Simulation summary

With MACE-MPA-0+D3(BJ) (machine-learned potential), we obtain for Ba3Lu4O9 (R32) a formation energy of -3.5 eV per atom.
With BLYP, we obtain for SrMgPd2 (R-3m) a formation energy of -0.8 eV per atom.
Calculations on monoclinic InBiS2 (C2/m) with HSE06 yield a formation energy of -0.5 eV per atom.
Calculations on tetragonal ScAuAg2 (I4/mmm) with MS-B86bl yield a formation energy of -0.4 eV per atom.
Calculations on tetragonal RbCl2F (P4/mmm) with PBEsol yield a formation energy of -1.4 eV per atom.
Calculations on orthorhombic AlNiCu2 (Pmm2) with PBEsol yield a formation energy of -0.3 eV per atom.
Calculations on MgHgTe2 (I-42d) with r2SCAN-L yield a formation energy of -0.6 eV per atom.
Calculations on KAlSeS (C2) with WC yield a formation energy of -1.2 eV per atom.
Calculations on rhombohedral KNa2Au3P2 (R-3m) with WC yield a formation energy of -0.4 eV per atom.
With vdW-DF-cx, we obtain for monoclinic Hf4Al2SiGe3 (Cm) (remark: doubtful: it includes the strain energy of another functional's geometry) a formation energy of -0.6 eV per atom.
With PET-OMat-S+D3(BJ) (machine-learned potential), we obtain for monoclinic Al4Ga4P3As4Sb (Pm) a formation energy of -0.3 eV per atom.
With TM, we obtain for hexagonal HfGe (P63/mmc) a formation energy of -0.7 eV per atom.
With HSE06, we obtain for tetragonal Zn4SnTe5 (I4/mmm) a formation energy of -0.3 eV per atom.
With MS1, we obtain for cubic HfFe4Pd (F-43m) a formation energy of -0.2 eV per atom.
With r2SCAN, we obtain for orthorhombic Ti2MoSn (Cmcm) a formation energy of -0.4 eV per atom.
Calculations on geikielite (MgTiO3) (R-3) with AM05 yield a formation energy of -3.1 eV per atom. As measured, it has a formation enthalpy of -1570 kJ/mol (298 K, Kubaschewski's thermochemical tables).
With r2SCAN-L, we obtain for LiLuTe2 (R-3m) a formation energy of -1.4 eV per atom.
Calculations on KNaZn2P2 (P-3m1) with r2SCAN+D3(BJ) (remark: doubtful: it includes the strain energy of another functional's geometry) yield a formation energy of -0.6 eV per atom.
Calculations on In6GaP3As4 (R3m) with SCAN (remark: doubtful: it includes the strain energy of another functional's geometry) yield a formation energy of -0.3 eV per atom.
Calculations on orthorhombic Al4PNSb2 (Amm2) with r2SCAN yield a formation energy of -0.3 eV per atom.
With LDA, we obtain for monoclinic Ni4MgSb (C2/m) a formation energy of -0.1 eV per atom.
Calculations on trigonal Sc2O (P-3m1) with PBEsol yield a formation energy of -2.0 eV per atom.
Calculations on Al2GaAs3 (R3) with PBEsol yield a formation energy of -0.4 eV per atom.
Calculations on cubic Ti4Pt4Sn3Si (P-43m) with TM yield a formation energy of -0.8 eV per atom.